Computed values

We ran LDA on In2Al10AsP7Sb4 in Cm (remark: doubtful: the gap is so narrow that the bands may be crossed or inverted) and found that its calculated lowest direct bandgap is 0.089 eV. When PdTe2 in Pa-3, #205 is calculated with PBEsol+U, the calculated band gap Eg is 0.00 eV. In the lab, PdTe2 (C6, P-3m1) shows a band gap of 0 eV (a metal, no gap). We ran r2SCAN+rVV10 on HfNbS4 in P-3m1 and found that its unit-cell parameter a is 3.510 Å, its c is 23.54 Å, its theoretical density is 5.286 g/cc, its average nearest-neighbor distance is 2.509 Å, its minimum distance from Hf to its nearest neighbors is 2.515 Å and its first-shell Hf bond distance (max.) is 2.516 Å. We ran r²SCAN on WGe2 in P6222, #180 and found that its theoretical density is 12.08 g/cc, its average nearest-neighbor distance is 2.648 Å, its unit-cell parameter a is 4.813 Å, its c is 6.768 Å and its ⟨d⟩ from the W site to its 10 NNs is 2.727 Å. As measured, WGe2 (MoSi2 type, I4/mmm) has a density of 12.1 g/cm³ (X-ray density, Ge-rich limit of homogeneity range, X-ray powder diffraction). When Sn5Si8C in R3m, #160 is calculated with SevenNet-0 (machine-learned potential) (remark: doubtful: it relaxed to a cell whose proportions differ from the given one's by over 8%), the average volume per atom is 23.2 A^3/atom. We ran LDA on AuCu3-type UPb3 in Pm-3m and found that its net spin moment is 0.00 μB/atom. We ran HSE06+D3 on C16H2Br2F10N4 in P-1, #2 and found that its average volume per atom is 12.7 A^3/atom. When it is measured, the volume is 12.45 Å³/atom (100 K, diffraction). We ran HSE06+D3(BJ) on gamma-SeO2 and found that its calculated lowest direct bandgap is 5.269 eV.